[LAK] KBiHf2O6 (space group R3): cell volume per atom = 14.2 Å³/atom
[TM] HfFe2Al (space group P4/mmm), 67% unlike-species pairs, P4/mmm ordering (remark: doubtful): near-E_F spin polarization = -46.53 %
[rVV10] C16H10HgN4O2 (space group P-1), at 1 GPa: cell volume per atom = 9.8 Å³/atom; vs observed: C16H10HgN4O2 (P-1) at ambient pressure: volume 10.44 Å³/atom (85 K, diffraction)
[r²SCAN] Mg2ScSbN4 (space group Pmn21): electron effective mass = 0.47 m₀
[GGA-PBEsol] CrV2NbN4 (space group I-4m2) (remark: doubtful): average DOS within approximately ±0.2 eV of the Fermi level = 0.705 states/eV per atom, near-E_F spin polarization = -12.98 %, maximum atom-resolved spin moment = 2.132 μB
[MACE-MPA-0 (machine-learned potential)] Nb8Co4SnSb3 (space group Cm), ε_biax = -2.4% in the (100) plane: energy relative to the unstrained structure = 13.75 meV per atom, half-trace of the in-plane stress tensor (compression negative) = -5.470 GPa
[MACE-MPA-0 (machine-learned potential)] LiAgSc2Se4 (space group I-4): formation energy from the elements = -1.20 eV/atom
[r²SCAN] Nb3Co4Ge4 (space group Immm): cell volume per atom = 13.8 Å³/atom